DFT results

DFT-LDA predicts that tetragonal Ti-Nb-Ru compound TiNb4Ru5 [P4/mmm] (+1.8% shear strain between [001] and [100]) has a density of electronic states g(E) within roughly 0.2 eV on either side of the Fermi level of 0.995 states/eV per atom, a strain energy of 0.966 meV atom⁻¹ and a tangential stress of 1.172 GPa.
r²SCAN+rVV10 gives monoclinic PtPdTe2S2 [Pm] (+1.6% biaxial strain in the (001) plane) a density of electronic states g(E) within roughly 0.2 eV on either side of the Fermi level of 0.326 states/eV per atom.
rev-vdW-DF2 predicts that rhombohedral GeTiCSn [R3m] has a density of electronic states g(E) within roughly 0.2 eV on either side of the Fermi level of 0.630 states/eV per atom and a mean Fermi speed of 4.484 10⁵ m/s.
r²SCAN predicts that hexagonal titanium aluminum nitride (Ti2AlN) [P6_3/mmc] (-1% biaxial strain in the (0001) plane) has a density of electronic states g(E) within roughly 0.2 eV on either side of the Fermi level of 0.440 states/eV per atom.
GGA-PBE gives cubic Ni-Ti compound NiTi2 [Fm-3m] a density of electronic states g(E) within roughly 0.2 eV on either side of the Fermi level of 1.825 states/eV per atom and a mean Fermi speed of 2.060 10⁵ m/s.
GGA-PBE predicts that tetragonal Zn2SSe [P4/mmm] has a density of electronic states g(E) within roughly 0.2 eV on either side of the Fermi level of 0.204 states/eV per atom.
r²SCAN gives cubic strontium europium oxide (SrEu3O4) [Pm-3m] a density of electronic states g(E) within roughly 0.2 eV on either side of the Fermi level of 0.399 states/eV per atom, a degree of spin polarisation around EF of 87.16 % and a largest local magnetic moment (spin contribution) of 6.670 μB.
GGA-PBE predicts that monoclinic PtPd3GeSi3 [Pm] has a density of electronic states g(E) within roughly 0.2 eV on either side of the Fermi level of 0.277 states/eV per atom.
PBE+D3 gives tetragonal sodium beryllium germanide (NaBe2Ge2) [P4/nmm] (on the lattice of CaBe2Ge2) a density of electronic states g(E) within roughly 0.2 eV on either side of the Fermi level of 0.292 states/eV per atom.
LAK predicts that MgIrP2 [R3m] has a density of electronic states g(E) within roughly 0.2 eV on either side of the Fermi level of 0.432 states/eV per atom and a mean Fermi speed of 4.953 10⁵ m/s.
GGA-PBEsol predicts that B27 iron monoboride (spins alternating (010) planes) has a density of electronic states g(E) within roughly 0.2 eV on either side of the Fermi level of 0.902 states/eV per atom, a largest local magnetic moment (spin contribution) of 0.983 μB and a ΔE relative to the FM-initialized calculation of 60.65 meV per Fe atom. Experimentally, FeB (Pnma) has an ordered moment of 1.1 μB (for Fe, 4 K, magnetisation).
GGA-PBEsol predicts that ReSb4 [P-1] (+1% biaxial strain in the (100) plane) has a density of electronic states g(E) within roughly 0.2 eV on either side of the Fermi level of 0.369 states/eV per atom, a strain energy of 2.543 meV atom⁻¹ and a half-trace of the in-plane stress tensor (compression negative) of 1.524 GPa.
r²SCAN gives rhombohedral In2PBi [R3m] (on the lattice of In2PSb) a density of electronic states g(E) within roughly 0.2 eV on either side of the Fermi level of 0.088 states/eV per atom.
rev-vdW-DF2 gives trigonal tin titanium telluride (SnTiTe4) [P-3m1] (at 6 GPa) a density of electronic states g(E) within roughly 0.2 eV on either side of the Fermi level of 0.601 states/eV per atom.
AM05 predicts that hexagonal lithium gallium germanide (LiGaGe) [P6_3mc] (+2% biaxial strain in the (0001) plane) (remark: doubtful) has a density of electronic states g(E) within roughly 0.2 eV on either side of the Fermi level of 0.103 states/eV per atom.
GGA-PBE predicts that hexagonal zirconium iron telluride (Zr6FeTe2) [P-62m] (-1.5% uniaxial strain along [1-100]) has a density of electronic states g(E) within roughly 0.2 eV on either side of the Fermi level of 0.870 states/eV per atom.
GGA-PBEsol gives orthorhombic lanthanum cobaltite [Imma] (-4.5% biaxial strain in the (010) plane, other dimensions held) a density of electronic states g(E) within roughly 0.2 eV on either side of the Fermi level of 0.478 states/eV per atom, a degree of spin polarisation around EF of -17.43 %, a largest local magnetic moment (spin contribution) of 0.240 μB, a strain energy of 67.93 meV atom⁻¹ and a half-trace of the in-plane stress tensor (compression negative) of -25.61 GPa.
RPBE predicts that alpha-diplatinum silicide (+0.8% biaxial strain in the (110) plane) has a density of electronic states g(E) within roughly 0.2 eV on either side of the Fermi level of 0.254 states/eV per atom and a mean Fermi speed of 10.48 10⁵ m/s.
PBE+D3(BJ) gives trigonal zirconium ditelluride [P-3m1] (at 4 GPa) a density of electronic states g(E) within roughly 0.2 eV on either side of the Fermi level of 0.370 states/eV per atom, a mean Fermi speed of 5.825 10⁵ m/s, a free-carrier plasma energy averaged over all directions of 3.806 eV, a Drude plasma frequency for light polarized in the basal plane of 4.316 eV, an intraband plasma frequency ωp (E ∥ c) of 2.493 eV and a direction-averaged ρλ of 21.74 10⁻¹⁶ Ω m².
DFT-LDA predicts that kagome iron monostannide (remark: not the ground state) has a density of electronic states g(E) within roughly 0.2 eV on either side of the Fermi level of 0.800 states/eV per atom, a degree of spin polarisation around EF of -24.65 % and a largest local magnetic moment (spin contribution) of 1.965 μB. As measured, it has an ordered moment of 1.5 μB (B35, for Fe, 77 K).
revPBE predicts that Co [Fm-3m] has a density of electronic states g(E) within roughly 0.2 eV on either side of the Fermi level of 1.163 states/eV per atom, a mean Fermi speed of 3.760 10⁵ m/s, a degree of spin polarisation around EF of -73.45 % and a largest local magnetic moment (spin contribution) of 1.747 μB. As measured, Co (cubic close-packed (fcc), nanocrystalline, Fm-3m) has an ordered moment of 1.8 μB (film, 21.6 nm, for Co, 300 K, SQUID magnetometry).
revPBE+SOC gives α-zirconium a density of electronic states g(E) within roughly 0.2 eV on either side of the Fermi level of 0.992 states/eV per atom.
r²SCAN+rVV10 predicts that Ge2In2STe4 [Cm] (at 2 GPa) has a density of electronic states g(E) within roughly 0.2 eV on either side of the Fermi level of 0.170 states/eV per atom.
GGA-PBE gives Sn7Ge [P-43m] (+1.5% biaxial strain in the (110) plane) a density of electronic states g(E) within roughly 0.2 eV on either side of the Fermi level of 0.107 states/eV per atom, a strain energy of 3.676 meV atom⁻¹ and a half-trace of the in-plane stress tensor (compression negative) of 1.114 GPa.